Computed values

Calculations on Al2SeS (R3m) with HSE06@PBE yield a calculated direct gap Eg,dir of 3.239 eV.
Calculations on scheelite WSrO4 with HSE06@PBE yield a calculated direct gap Eg,dir of 6.348 eV.
Calculations on the (010) surface of fergusonite YNbO4 (C2/c) (16.4 Å film) with DFT (PBE) yield a calculated direct gap Eg,dir of 3.290 eV. As measured, bulk YNbO4 (monoclinic fergusonite, C2/c) has a band gap of 4.55 eV (powder, UV-vis diffuse reflectance).
Calculations on the (11-20) surface of InGaZnO4 (R3m) (5.0 Å film) with DFT (PBEsol) yield a calculated direct gap Eg,dir of 1.180 eV. In the lab, bulk InGaZnO4 (R-3m) shows a band gap of 3.27 eV (powder, optical gap).
With GLLB-SC, we obtain for GaIn2P3(010) surface (Imm2, #44) (18.2-Å-thick slab) a calculated direct gap Eg,dir of 2.078 eV.
With hybrid DFT (HSE06), we obtain for rock-salt ScN(001) surface (4.5-Å-thick slab) a calculated direct gap Eg,dir of 1.534 eV. In the lab, bulk ScN (rock-salt, Fm-3m) shows a smallest direct gap of 2.1 eV.
With DFT (LDA), we obtain for 4H-ZnSe a calculated direct gap Eg,dir of 1.109 eV. Experimentally, ZnSe (F-43m) has a band gap of 2.6 eV (0 K).
With hybrid DFT (HSE06), we obtain for a 2D form of MoWSe2Te2 (Pm, #6) (2 layers thick) a calculated direct gap Eg,dir of 1.626 eV.